Simulation summary

With DFT-PBE, we obtain for C15 CaNi2 (No. 227) an electronic DOS in a window of about ±0.4 eV centered on the Fermi energy of 0.806 states/eV per atom. Calculations on elemental selenium (Se) (No. 65) with DFT-PBE yield a calculated energy gap of 0.00 eV. Measurements on Se (P3121) find a band gap of 1.8 eV (0 K). With DFT-PBE, we obtain for a neutral nitrogen vacancy (next to 1 Ge and 2 Si) in Ge3Si3N8 (No. 146) (periodic cell with 28 atoms) an avg. 1NN radial relaxation around the defect (+ outward, − inward) of -0.042 Å and a maximum change in position of a host atom of 0.300 Å. Calculations on a sheet of BiSbS3 (Cm) (2 layers) with PBEsol+D3(BJ) yield an ionization energy of 5.95 eV. With DFT-PBEsol, we obtain for Ag substituting for Ni in NiZnSb (F-43m) (1 in 8) a cell parameter a of 5.916 Å, an average of the 8 shortest interatomic distances from the doping site of 2.694 Å and a change in average atomic volume of 3.132 %. Calculations on wolfram (W) (No. 229) with DFT-PBE yield a mean atomic volume of 16.2 A^3/atom. As measured, W (Im-3m) has a volume of 15.85 Å³/atom (298 K, diffraction). Calculations on the (100) surface of CaTa2O6 (P42/mnm) (9.8 Å film) with DFT-HSE06 yield an ionization energy of 8.65 eV. With DFT-r2SCAN, we obtain for Fe3Co (Immm) an electronic DOS in a window of about ±0.2 eV centered on the Fermi energy of 0.335 states/eV per atom, a mean Fermi velocity ⟨vF⟩ of 5.486 10⁵ m/s, a spin polarisation near the Fermi level of -29.40 % and a largest local spin magnetic moment μ_spin of 2.757 Bohr magnetons. With AM05, we obtain for TiTa2NbO8 (No. 12) an electronic DOS in a window of about ±0.4 eV centered on the Fermi energy of 0.526 states/eV per atom. Calculations on a sheet of BiGaS3 with MACE-MPA-0 (machine-learned potential) yield an E_f of -0.42 eV atom⁻¹. With vdW-DF-C09, we obtain for a neutral selenium vacancy (site 1 of 3) in In2Ga2Se3Te (No. 156) (periodic cell with 32 atoms) a calculated energy gap between occupied and unoccupied states of 0.155 eV. Calculations on AlGa2N3 (No. 36) with DFT-PBE yield a theoretical density of 5.071 g/cm3, a ⟨dNN⟩ of 1.922 Å, a cell parameter a of 9.561 Å, a b of 5.517 Å, a unit-cell edge length c of 5.176 Å and a Ga–neighbour distance averaged over the 4 closest atoms of 1.972 Å. With HSE06@PBE, we obtain for a two-dimensional structure of BiAsSeTe2 (No. 160) (2-layer stack) (remark: doubtful) a conduction band minimum below the vacuum level of 4.28 eV. Calculations on the (10-10) Cu2InAlO4 surface (No. 164) (8.1-Å-thick slab) with PBE+U+D3(BJ) yield a conduction band minimum below the vacuum level of 4.57 eV. Calculations on the (100) HInO2 surface (No. 31) (6.6-Å-thick slab) with revPBE yield a calculated direct gap Eg,dir of 1.927 eV. Experiment gives HInO2 (Pmn21) an optical gap of 3.7 eV (at an unstated temperature, by diffuse reflectance, on a powder). With DFT (LDA), we obtain for a sheet of Sb2Te3 (R-3m) (1 layer) a calculated direct gap Eg,dir of 0.911 eV. Calculations on a boron-on-silicon substitution in GeSi2O6 (No. 5) (1 out of 8) with DFT-PBE yield a cell parameter a of 8.757 Å, a b of 4.924 Å, a unit-cell edge length c of 5.506 Å, an average of the 4 shortest interatomic distances from the doping site of 1.476 Å and a change in average atomic volume of -3.378 %. Calculations on Sb substituting for Sn (3-fold site) in Ge2Si3C3Sn2 (P3m1) (1 in 6) with DFT-r2SCAN yield an electronic DOS in a window of about ±0.4 eV centered on the Fermi energy of 0.139 states/eV per atom. With DFT-r2SCAN, we obtain for neutral antisite tellurium on the indium sublattice (site 1 of 3) in InGaTe2 (No. 6) (24-atom supercell, referenced to the pure elements) (remark: doubtful: it includes the strain energy of another functional's geometry) a defect formation enthalpy ΔHf of 1.23 eV. Calculations on P substituting for C in LiC (Immm) (1 in 16) with DFT-PBE yield a M_tot per cell of 1 Bohr magnetons and a largest local spin magnetic moment μ_spin of 0.124 Bohr magnetons. Calculations on AgInBi (No. 44) with DFT-PBEsol yield an electronic DOS in a window of about ±0.2 eV centered on the Fermi energy of 0.435 states/eV per atom and a mean Fermi velocity ⟨vF⟩ of 9.280 10⁵ m/s. Calculations on the (100) HfZr5Au2Ag surface (No. 42) (6.9-Å-thick slab) with DFT-r2SCAN yield a specific surface energy of 1.83 J/m². Calculations on GaBP2 (Pmc21) with DFT-r2SCAN yield a CBM effective mass of 0.31 m₀. Calculations on ScInGaAlS6 (No. 146) with DFT-PBE yield a theoretical density of 3.713 g/cm3, a ⟨dNN⟩ of 2.468 Å, a cell parameter a of 6.374 Å, a unit-cell edge length c of 17.11 Å, an In–neighbour distance averaged over the 6 closest atoms of 2.663 Å and a Sc–neighbour distance averaged over the 6 closest atoms of 2.571 Å.